Calculated properties

compound & symmetry & case & method & remark & result & expt. \\
\hline
Ba2LaRuO6 & R-3 & +1.6% uniaxial strain along [1-100] & r2SCAN meta-GGA & - & atomic volume 15.7 Å3/atom & unstrained Ba2LaRuO6 (P-1): volume = 15.59 Å³/atom (diffraction) \\
ZnPd$_2$In & No. 225 & - & M06-SX & - & atomic volume 16.0 Å3/atom & - \\
Fe$_3$AlGe$_2$ & No. 191 & spins alternating (0001) planes & DFT (PBEsol) & - & density of states within about 0.4 eV of the Fermi energy 0.613 states/eV per atom; largest local magnetic moment (spin contribution) 1.549 Bohr magnetons; energy difference E − E(FM start) -9.53 meV per Fe atom & - \\
LiCa$_2$AlSe$_4$ & No. 82 & - & HSE06 hybrid DFT & - & mass density 3.091 g/cm3; average nearest-neighbour interatomic distance 2.536 Å; lattice parameter a 6.258 Å; unit-cell edge length c 11.79 Å; average distance from the Ca site to its 4 nearest neighbors 2.850 Å & - \\
hexagonal Ni$_3$Sn & - & - & LAK & - & density of states within about 0.2 eV of the Fermi energy 0.587 states/eV per atom & - \\
Ti$_3$Pt$_2$NiSi$_3$ & No. 9 & - & revTPSS & doubtful: it includes the strain energy of another functional's geometry & energy relative to the ordered Imm2 structure 0.266 meV/atom & - \\
Cd$_3$SnZnTe$_5$ & No. 160 & - & r2SCAN meta-GGA & doubtful & density of states within about 0.2 eV of the Fermi energy 0.125 states/eV per atom & - \\
PdCuSn4 & P4/mmm & - & PET-OMAD-S (machine-learned potential) & - & lowest zone-centre optic mode frequency (negative when imaginary) 66.20 cm⁻¹ & - \\
Sr$_2$Co$_2$CP$_2$ & No. 12 & - & r2SCAN meta-GGA & - & density of states within about 0.2 eV of the Fermi energy 0.659 states/eV per atom & - \\
Kr (krypton) & No. 225 & at 4 GPa & LDA+SOC & - & electron effective mass m* 0.36 m0 & Kr (solid, Fm-3m) at ambient pressure: electron mass = 0.5 m_e (from Wannier series of methyl iodide impurity, impurity absorption spectra) \\
FePbTeO$_6$ & No. 162 & - & HSE06 hybrid DFT & - & total magnetic moment per atom 0.22 μ_B/atom & - \\
HfTa$_2$CrC$_4$ & No. 12 & - & SOGGA & - & density of states within about 0.2 eV of the Fermi energy 0.284 states/eV per atom; spin polarisation near the Fermi level -5.77 %; largest local magnetic moment (spin contribution) 2.129 Bohr magnetons & - \\
C16H15 & P-1 & at 1 GPa & r2SCAN+D3(BJ) & - & lowest zone-centre optic mode frequency (negative when imaginary) 58.12 cm⁻¹ & - \\
PbMoF$_6$ & No. 149 & -1.5% uniaxial strain along [0001] & HSE06 hybrid DFT & - & largest local magnetic moment (spin contribution) 1.728 Bohr magnetons; strain-induced change in total energy 0.300 meV/atom; σ$_{uniaxial}$ (tensile > 0) -0.448 GPa & - \\
Rh2Pd3 & R-3m & +0.8% uniaxial strain along [1-100] & DFT (PBEsol) & - & calculated band gap E$_g$ 0.00 eV & - \\
PbZn$_3$SSe$_3$ & No. 25 & +1.5% uniaxial strain along [010] & DFT (PBEsol) & - & electron effective mass m* 0.28 m0 & - \\
Pt$_7$Sn & No. 225 & - & GFN1-xTB (tight binding) & without LO-TO splitting & maximum zone-center phonon frequency (no LO-TO splitting) 177 cm⁻¹ & - \\
Sb$_2$O$_2$Te & No. 139 & - & DFT-LDA & - & density of states within about 0.2 eV of the Fermi energy 0.094 states/eV per atom & - \\
Ni$_5$Al$_4$Ge & No. 123 & - & r2SCAN meta-GGA & - & E$_{form}$ -0.54 eV atom⁻¹ & - \\
La$_6$UO$_{12}$ & No. 148 & +0.5% biaxial strain in the (0001) plane & HSE06 hybrid DFT & - & calculated direct band gap 3.752 eV; hole effective mass (harmonic mean over directions) 3.150 m0 & - \\
VTe$_2$ (vanadium ditelluride) & No. 186 & +0.75% biaxial strain in the (0001) plane & HSE06 hybrid DFT & - & calculated band gap E$_g$ 0.00 eV & - \\
luzonite Cu$_3$AsS$_4$ & - & at 6 GPa & r2SCAN meta-GGA & - & energy at which optical absorption first reaches 10 per micrometre 0.956 eV; R at 589 nm 27.36 %; index of refraction at 589 nm 3.058; imaginary part of the refractive index at 589 nm 0.610; index of refraction at 193 nm 2.215; imaginary part of the refractive index at 193 nm 1.449 & Cu3AsS4 (enargite, Pmn21) at ambient pressure: refractive index = 3.12 (greatest principal value) \\
La$_5$ZnPb$_3$ & No. 193 & +1.6% biaxial strain in the (0001) plane & r2SCAN meta-GGA & - & out-of-plane strain ε$_⊥$ for the (0001) orientation -1.440 % & - \\
WNbSSe$_3$ & No. 12 & - & r2SCAN+D3(BJ) & - & E$_{form}$ -0.86 eV atom⁻¹ & - \\
monoclinic Y2O3 & C2/m & at 5 GPa & DFT (PBEsol) & doubtful & hole effective mass (harmonic mean over directions) 1.335 m0 & - \\
K$_2$Se$_5$ (potassium pentaselenide) & No. 12 & at 1 GPa & DFT (PBEsol) & - & atomic volume 26.6 Å3/atom & - \\
WCo$_2$ & No. 12 & - & PET-OMat-S (machine-learned potential) & - & atomic volume 12.2 Å3/atom & - \\
HfWTi$_2$Si$_4$ & No. 25 & at 12 GPa & r2SCAN meta-GGA & - & atomic volume 14.4 Å3/atom & - \\
CsNaLaRuO$_6$ & No. 216 & - & r2SCAN meta-GGA & - & E$_{form}$ -1.82 eV atom⁻¹ & - \\
Cs$_2$LuScSe$_4$ & No. 166 & - & vdW-DF-cx & doubtful: it includes the strain energy of another functional's geometry & E$_{form}$ -1.83 eV atom⁻¹ & - \\
Cu$_2$SrCaMg$_2$Si$_2$N$_6$ & No. 5 & - & DD-r2SCANH & - & calculated direct band gap 3.350 eV & - \\
Ti$_2$NiSi$_2$ & No. 127 & - & DFT (PBEsol) & - & atomic volume 13.6 Å3/atom & - \\